{"formula": "PbSi4C3Ge2", "sg": "P3m1", "xc": "r2SCAN", "density of states within about 0.2 eV of the Fermi level [states/eV per atom]": 0.150}
{"formula": "CuAu-type InGaAs2", "case": "(001)-plane biaxial strain: -1.5%", "xc": "PBEsol", "volume [Å³ per atom]": 25.0}
{"formula": "BaMnO3", "sg": "R3m", "case": "(0001)-plane biaxial strain: +4.5%", "xc": "r2SCAN", "volume [Å³ per atom]": 13.9, "experiment": "unstrained BaMnO3 (P63/mmc): volume 13.54 Å³/atom (diffraction)"}
{"formula": "ZrSi2O6", "sg": "C222", "case": "-1.2% biaxial strain in the (001) plane", "xc": "HSE06@PBE", "calculated band gap [eV]": 6.78}
{"formula": "MgZnSe2", "sg": "R3m", "xc": "TASK", "mean electron effective mass [electron masses]": 0.20}
{"formula": "Cu2I3", "sg": "R-3c", "case": "at 8 GPa", "xc": "AM05", "density of states within about 0.2 eV of the Fermi level [states/eV per atom]": 0.871}
{"formula": "Bi2S3", "sg": "R-3m", "case": "+1% uniaxial strain along [11-20]", "xc": "PBEsol+D3(BJ)", "energy relative to the unstrained cell [meV/atom]": 0.539, "uniaxial stress, positive in tension [GPa]": 0.706}
{"formula": "Ag", "sg": "Im-3m", "xc": "AM05", "remark": "doubtful", "density of states within about 0.2 eV of the Fermi level [states/eV per atom]": 0.278}